First-principles data

We ran PET-OMat-S (machine-learned potential) on SrAs(10-10) surface (space group P-62m) (14.3 Å thick layer) and found that its specific surface energy is 0.7 J/m². When Te_Sb (next to 2 Al, 1 Ga and 1 In) in Ga2InAlSb4 (space group Pm) (12.5% Te substitution) is calculated with PBE, the cell parameter a is 6.369 Å, the lattice parameter b is 4.492 Å, the lattice constant c is 9.054 Å, the average distance from the dopant site to its 4 nearest neighbors is 2.854 Å and the change in cell volume per atom is 2.361 %. When a neutral C vacancy in SiC (space group I4/mmm) (under +2% of biaxial strain in the (001) plane, 32-atom cell) is calculated with GFN1-xTB (tight binding), the DOS near E_F (about ±0.4 eV) is 0.169 states/eV per atom. We ran RPBE on orthorhombic PtSi (space group Pnma) and found that its DOS near E_F (about ±0.2 eV) is 0.226 states/eV per atom. When a sheet of InSb (space group P4/nmm) (3 layers) is calculated with PBE+D3(BJ) (remark: doubtful: the k-mesh, or the interpolation on it, may be too coarse), the DOS near E_F (about ±0.2 eV) is 0.269 states/eV per atom. When the (100) surface of PbFBr (space group P4/nmm) (6.2 Å film) is calculated with rev-vdW-DF2, the electron affinity is 3.4 eV. In experiments on CuGaSe2 (I-42d), the volume is 21.76 Å³/atom (293 K, diffraction). When chalcopyrite copper gallium selenide (space group I-42d) is calculated with MACE-MPA-0 (machine-learned potential), the cell volume per atom is 23 A^3/atom. We ran SCAN on an ultrathin sheet of GaInSeTe (space group R3m) (3 monolayers) and found that its theoretical minimum direct band gap is 0.357 eV. We ran PBE on orthorhombic nickel monogermanide(001) surface (space group Pnma) (11.5 Å thick layer) and found that its DOS near E_F (about ±0.2 eV) is 0.457 states/eV per atom. We ran PBE on NbTaY2O8 (space group C2) and found that its cell parameter a is 7.069 Å, its lattice parameter b is 11.08 Å, its lattice constant c is 5.106 Å, its crystal density is 6.391 g/cm³, its mean distance to the closest neighbouring atom is 1.968 Å and its lattice parameter β (conventional cell) is 131.1 degrees. When the (110) surface of TiSnSe4 (space group Imma) (5.2 Å film) is calculated with PBEsol, the mean distance to the closest neighbouring atom is 2.483 Å, the film thickness t from the outermost nuclear positions is 3.573 Å and the smallest interatomic separation is 2.388 Å. When Li_i (q = 0) in Al2AsP (space group P3m1) (relative to the pure elements, supercell of 36 atoms) is calculated with PBEsol (remark: doubtful: it includes the strain energy of another functional's geometry), the formation enthalpy is 0.3 eV. We ran r2SCAN on As_Se in a sheet of niobium(IV) selenide (12.5% As substitution) and found that its DOS near E_F (about ±0.4 eV) is 0.663 states/eV per atom. When an ultrathin sheet of Re3Te2Se2Br (space group P-1) (2 monolayers) is calculated with HSE06@PBE, the theoretical band gap E_g is 1.3 eV. We ran r²SCAN+D3(BJ)-ATM on Hf2SSe2Te (space group P3m1) (remark: doubtful) and found that its DOS near E_F (about ±0.4 eV) is 0.115 states/eV per atom. We ran PBE on V_Al (q = 0) in AlGaN2 (space group P3m1) (36 atoms per supercell) and found that its net spin magnetic moment per cell is 3 μB and its max. atomic spin moment m_s is 0.239 μB. When CdAs(010) surface (space group Pbca) (3.9 Å thick layer) is calculated with PBEsol, the valence band maximum below the vacuum level is 4.6 eV. We ran PBE on GaPd2Sb(100) surface (space group Pmn2_1) (5.6 Å thick layer) and found that its work function φ is 4.5 eV. When V_Nb (q = 0) in NbTaLi2O6 (space group R3) (40 atoms per supercell) is calculated with PBE, the net spin magnetic moment per cell is 5 μB and the max. atomic spin moment m_s is 0.815 μB. We ran HSE06@PBE on AlGaSe3(010) surface (space group Cc) (13.7 Å thick layer) and found that its theoretical band gap E_g is 2.3 eV. We ran LDA on Fe_W in WSiC2 (space group P3m1) (25% Fe substitution) and found that its DOS near E_F (about ±0.4 eV) is 0.369 states/eV per atom, its near-E_F spin polarization is -14.56 %, its net spin magnetic moment per cell is 1.495 μB and its max. atomic spin moment m_s is 1.451 μB. When an ultrathin sheet of SnTiSSe3 (space group Pm) (3 monolayers) is calculated with PBE+D3(BJ), the cleavage energy E_cl is 0.4 J/m². We ran PBEsol on V_Al (q = 0) (site 2 of 2) in Al2GaBAs4 (space group Cm) (32 atoms per supercell) (remark: doubtful) and found that its net spin magnetic moment per cell is 0.926 μB. We ran LDA on V_Al (q = 0) (next to 4 As) in Ga2Al3P3As2 (space group Cm) (30 atoms per supercell) (remark: doubtful) and found that its net spin magnetic moment per cell is 0.232 μB and its max. atomic spin moment m_s is 0.059 μB.